How well do first-principles methods describe Mg3Cr2Si3O12 garnet?

Volume
- expt.: 9.86 Å³/atom (diffraction)
- calculated, r2SCAN+U: 9.78 Å³/atom
- calculated, r2SCAN meta-GGA: 9.77 Å³/atom

Density
- expt.: 3.83 g/cm³ (knorringite (garnet))
- expt.: 3.852 g/cm³ (knorringite, 298 K)
- calculated, r2SCAN meta-GGA: 3.85 g/cm³
- calculated, r2SCAN+U: 3.85 g/cm³